DFT results

triclinic RbScZnBrCl₅ (P1) was studied in DFT-r2SCAN (remark: doubtful), where its electron band mass equals 2.09 m0. cubic barium hexafluorostannate (BaSnF₆) (Fm3̄m) ((001) in-plane biaxial strain of +1.6%) was studied in PBEsol+D3(BJ), where its average electronic part of the relative permittivity equals 1.819, its orientationally averaged refractive index in the long-wavelength limit equals 1.349 and its linear birefringence (e-ray index minus o-ray index) equals 0.004. orthorhombic rubidium bisulfide (RbHS) (Cmcm) ((001) in-plane biaxial strain of -2%) was studied in DFT (LDA), where its atomic volume equals 22.3 Å3/atom. monoclinic CoIrPt₄ (C2/m) was studied in DFT-r2SCAN, where its atomic volume equals 14.6 Å3/atom. Ti2AlN (P63/mmc) was studied in DFT-HSE06 (remark: doubtful: it includes the strain energy of another functional's geometry), where its ΔHf equals -1.27 eV atom⁻¹. Mg4CdZnSe6 (P2/m) was studied in DFT-PBEsol, where its ΔHf equals -0.97 eV atom⁻¹. wurtzite aluminium antimonide (P6₃mc) ((0001) biaxial strain, ε∥ = +1.5%, ε⊥ = 0) was studied in rSCAN, where its calculated energy gap equals 1.19 eV. In experiments on unstrained AlSb (phase not stated), the band gap is 1.6 eV (indirect, approximate absorption edge, optical absorption). Within DFT-PBEsol, rhombohedral HfNiSi₄ (R3̄m) (constrained to the TiNiSi₄ lattice) is found to have a ρph(300 K) in the ab plane of 36.96 μΩ cm, a c-axis resistivity due to electron-phonon scattering at room temperature of 19.28 μΩ cm, a total EPC strength λ of 0.311 and a conduction-electron mean free path at room temperature of 9.060 nm. Within DFT-r2SCAN, orthorhombic chromium tetraboride (CrB₄) (Pnnm) is found to have an atomic volume of 7.3 Å3/atom. When CrB4 (Immm) is measured, the volume is 7.45 Å³/atom (diffraction). Within r2SCAN-L, monoclinic TaNbPt₂Pd₈ (C2/m) is found to have a ΔHf of -0.40 eV atom⁻¹. Within DFT-HSE06, Al2BAs3 (Imm2) (+1% biaxial strain in the (100) plane, other dimensions held) is found to have a calculated energy gap of 1.44 eV. Within DFT-HSE06, LiAgPbF6 (P312) is found to have a calculated smallest valence-to-conduction band gap at the same k-point of 2.773 eV.